1. ordered TaAs0.5P0.5(010) (space group Imm2, No. 44), 6.8 Å film: DFT (PBE) work function 4.7 eV
2. AgAuSSe(11-20) (space group R3m, No. 160), 4.0 Å film: PW91 work function 5.7 eV
3. Co2CSe(100) (space group Pmn21, No. 31), 8.3 Å film: DFT (PBE) work function 5.1 eV
4. MoSeTe (space group P63mc), sheet, 4 layers: DFT (PBE) (remark: doubtful) work function 3.4 eV
5. Pt(111), 6.9 Å film: DFT (PBE) work function 5.8 eV [experimental value: work function 6.08 eV ((111) face)]
6. ordered Sb2S1.5Te1.5, neutral S-on-Sb antisite defect (next to 2 S and 4 Te) in a sheet, 20-atom cell: DFT (PBEsol) (remark: doubtful) work function 6.0 eV
7. IrSn4(110) (space group Ccce, No. 68), 11.3 Å film: DFT (PBE) work function 4.1 eV
8. MgCuAs(001) (space group P4/nmm, No. 129), 18.7 Å film: rev-vdW-DF2 work function 3.4 eV
9. VPtNi(010) (space group Imm2, No. 44), 7.3 Å film: DFT (PBE) work function 4.6 eV
10. NbSe2 (space group R-3m, No. 166), two-dimensional (2D) nanosheet, 2 layers: DFT (LDA) work function 5.3 eV [experimental value: NbSe2 (P63/mmc): work function 5.9 eV]
11. WTe2, neutral W monovacancy in a sheet, 36-atom cell: DFT (PBE) work function 4.4 eV
12. RuNiAl2, (110) film, about 10 Å thick, with Ge for the outermost Al: DFT (r2SCAN) work function 4.7 eV
13. Ni(111), 10.0 Å film: DFT (PBE) work function 5.1 eV [experimental value: work function 5.22 eV (fcc, single crystal, (111) face, thermionic emission)]
14. Ta3Ge4Si2 (space group C222), (001) surface, 6.7 Å film: DFT (PBEsol) work function 4.3 eV
15. full-Heusler CrCo2Al(110), 6.0 Å film: DFT (PBEsol) (remark: doubtful) work function 4.9 eV
16. TiAl4(100) (space group C2/m, No. 12), 3.6 Å film: r²SCAN+rVV10 work function 4.5 eV
17. Ge2SiC(11-20) (space group P3m1, No. 156), 5.3 Å film: DFT (PBEsol) work function 5.0 eV
18. C, substitutional N impurity in a sheet, under +1.5% of biaxial strain in its plane, 3.12% N: DFT (PBE) work function 3.6 eV
19. Ti6CN5(010) (space group C2/m, No. 12), 13.6 Å film: DFT (r2SCAN) work function 2.9 eV
20. HfN (space group P63/mmc), (10-10) surface, 8.2 Å film: DFT (PBEsol) work function 3.2 eV [experimental value: HfN (Fm-3m): work function 3.7 eV]
21. GeIn2Te4, sheet: WC work function 5.2 eV
22. Ni3Ga4(001) (space group C2/m, No. 12), 13.7 Å film: DFT (PBEsol) work function 4.5 eV
23. NiAl4 (space group I4/m), (110) surface, 17.3 Å film: DFT (PBE) work function 4.3 eV
24. D019 Ni3Sn(0001), 6.3 Å film: DFT (LDA) work function 5.0 eV